Calculated properties

PBEsol gives CsCl-type GaRu (under an applied pressure of 4.5 GPa) a ρ(300 K) of 10.1 uOhm cm.

PBEsol gives hexagonal CuAl in P6_3/mmc a ρ(300 K) of 8.2 uOhm cm. In the lab, CuAl (C2/m) shows a resistivity of 11.4 μΩ cm.

r2SCAN gives rock-salt titanium mononitride (uniaxial strain ∥ [001]: +3.6%) a ρ(300 K) of 21.3 uOhm cm. Experimentally, unstrained TiN (Fm-3m) has a resistivity of 22 μΩ cm (298 K).

PBEsol gives ε-ZrH2 in I4/mmm a ρ(300 K) of 12.7 uOhm cm.

PBEsol predicts that tetragonal AlNaSi in P4/nmm (remark: doubtful) has a ρ(300 K) of 94.0 uOhm cm. Experimentally, it has a resistivity of 19700 μΩ cm (tetragonal anti-PbFCl type, along c, 300 K, electrical transport).

PBEsol predicts that hcp lutetium has a ρ(300 K) of 38.5 uOhm cm. When Lu (P63/mmc) is measured, the resistivity is 55.6 μΩ cm (hcp, 298 K).

PBEsol gives face-centered cubic platinum ((001) plane strained biaxially by +1.2%) a ρ(300 K) of 8.6 uOhm cm. In experiments on unstrained Pt (face-centered cubic, Fm-3m), the resistivity is 10.6 μΩ cm.

PBEsol predicts that cubic aluminum in Fm-3m (uniaxial strain ∥ [001]: +2%) has a ρ(300 K) of 2.4 uOhm cm. Experimentally, unstrained Al (Fm-3m) has a resistivity of 2.7 μΩ cm.

r2SCAN gives hexagonal molybdenum phosphide a ρ(300 K) of 11.1 uOhm cm.

PBEsol predicts that hexagonal ReB2 in P63/mmc (-0.5% uniaxial strain along [0001]) has a ρ(300 K) of 5.7 uOhm cm.

PBEsol predicts that hexagonal hafnium diboride (remark: doubtful) has a ρ(300 K) of 4.7 uOhm cm. In experiments on it, the resistivity is 8.8 μΩ cm (293 K).

r2SCAN gives TaW in Pm-3m a ρ(300 K) of 6.8 uOhm cm.